Task: estimate the PBE+D3(BJ) result for Al3P2As [Imm2].
Answer: hole eff. mass (directional harmonic avg.) 0.360 m₀

Q: What does rVV10 give for PtOTe [P3m1]?
A: The volume per atom is 17.4 Å3/atom.

Task: estimate the GGA-PBEsol result for RbKZn2F6 [Fm-3m].
Answer: volume per atom 13.6 Å3/atom

Q: What does GGA-PBE give for wurtzite GaP [P6₃mc] (+2.4% uniaxial strain parallel to [11-20])?
A: The total energy per atom referenced to zero strain is 4.771 meV atom⁻¹ and the tension-positive uniaxial stress is 3.011 GPa.

Task: estimate the GGA-PBE result for Bi5Sb3 [R3m] (-0.8% uniaxial strain along [11-20]).
Answer: total energy per atom referenced to zero strain 0.349 meV atom⁻¹ and tension-positive uniaxial stress -0.427 GPa

Task: estimate the CHGNet 0.3.0 (machine-learned potential) result for Heusler Ag₂InSc.
Answer: volume per atom 19.7 Å3/atom
Experiment gives it a volume of 18.97 Å³/atom (diffraction).

Q: What does GGA-PBE give for GaN₄Y₃ [P3m1]?
A: The wavenumber of the lowest-lying optical phonon at the Brillouin zone centre (negative if imaginary) is 85.57 cm^-1.

Task: estimate the GGA-PBE result for Ge₂O₆SnTi [P4mm] (remark: doubtful: it includes the strain energy of another functional's geometry).
Answer: E_f -1.65 eV/atom

Task: estimate the r²SCAN result for HgLi₂SiTe₄ [I-42m].
Answer: calculated energy band gap 1.16 eV

Q: What does PET-OMat-S (machine-learned potential) give for AsB₂Ga₂N₃ [Pmm2] (remark: without LO-TO splitting)?
A: The highest Γ-point phonon frequency is 980 cm^-1.

Q: What does GGA-PBE give for AuO₂Pb [P6₃/mmc] (+1.6% uniaxial strain parallel to [0001])?
A: The volume per atom is 19.0 Å3/atom.

Task: estimate the GGA-PBEsol result for MoSe₆TaV₂ [R3].
Answer: net spin moment 0.31 Bohr magnetons per atom

Task: estimate the GGA-PBE result for a 2D sheet of ReS₄W (uniaxial strain εyy = +1%, y in-plane and ⊥ shortest lattice vector).
Answer: electron work function 4.35 eV

Task: estimate the TPSS result for CsCl-type AlRh.
Answer: volume per atom 13.3 Å3/atom

Task: estimate the GGA-PBE result for ordered Ta₀.₅Nb₀.₅Ru₃ [P4/mmm] (+0.8% (001) biaxial strain).
Answer: DOS near EF (about ±0.2 eV) 1.114 states/eV per atom

Q: What does LDA give for BrNNb [Pmn2₁]?
A: The DOS near EF (about ±0.2 eV) is 0.459 states/eV per atom.